Computed values

Q: What does PBE give for Mg2Zn2TeSe3 (Fmm2)?
A: The low-frequency dielectric constant is 9.

Task: estimate the r2SCAN result for Au8 S1 (#216) (at 2 GPa).
Answer: calculated E_gap 0.0 eV

Q: What does PBEsol give for Co3 Cu4 Pt1 (#156) (+0.8% biaxial strain in the (0001) plane)?
A: The density of states within about 0.2 eV of the Fermi energy is 0.655 states/eV per atom, the spin polarization near the Fermi level is -49.14 %, the largest on-site spin moment is 1.647 μ_B, the strain energy E_s is 1.969 meV per atom and the average in-plane normal stress (+ tensile, − compressive) is 3.253 GPa.

Q: What does PBE give for Li1 Ni1 (#221) (remark: doubtful)?
A: The density of states within about 0.2 eV of the Fermi energy is 0.809 states/eV per atom.

Task: estimate the PET-OMat-S+D3(BJ) (machine-learned potential) result for HgFeAl4Se8 (F-43m).
Answer: atomic volume 22 Å³/atom

Q: What does r2SCAN+rVV10 give for Cu2 Pt1 (#155)?
A: The density of states within about 0.2 eV of the Fermi energy is 0.479 states/eV per atom.

Task: estimate the MACE-MPA-0 (machine-learned potential) result for TlMnF4 (P-43m).
Answer: atomic volume 23 Å³/atom

Task: estimate the CHGNet 0.3.0 (machine-learned potential) result for InGa3N4 (Cm) (-0.5% biaxial strain in the (100) plane).
Answer: strain energy E_s 0.470 meV per atom and average in-plane normal stress (+ tensile, − compressive) -1.177 GPa

Q: What does PBE give for ordered Hf0.4Zr0.2Ti0.4N (#8) (+2.4% biaxial strain in the (010) plane, other dimensions held)?
A: The density of states within about 0.2 eV of the Fermi energy is 0.420 states/eV per atom and the average in-plane normal stress (+ tensile, − compressive) is 13.04 GPa.

Q: What does PBEsol0 give for ordered Cd0.5Hg0.5Se (#115) (-1% biaxial strain in the (001) plane)?
A: The calculated E_gap is 0.9 eV.

Task: estimate the PBE result for Ca2 O6 Sn1 Ti1 (#87).
Answer: formation energy per atom -2.7 eV/atom

Task: estimate the r2SCAN result for Ga1 Lu3 O6 (#8) (remark: doubtful).
Answer: reciprocal of the direction-averaged inverse hole effective mass 1.206 m₀

Q: What does optB88-vdW give for IrCo (Pm)?
A: The density of states within about 0.2 eV of the Fermi energy is 1.380 states/eV per atom, the spin polarization near the Fermi level is -10.92 % and the largest on-site spin moment is 1.570 μ_B.

Task: estimate the LAK result for cubic SrHfO3 (#221).
Answer: bulk modulus K 177 GPa

Q: What does PBEsol give for ilmenite (TiFeO3) (+2% uniaxial strain along [0001])?
A: The atomic volume is 10 Å³/atom.
Measurements on unstrained TiFeO3 (R-3) find a volume of 10.53 Å³/atom (diffraction).

Task: estimate the PBE+U result for F6 Ni1 O3 V2 (#9).
Answer: largest on-site spin moment 1.830 μ_B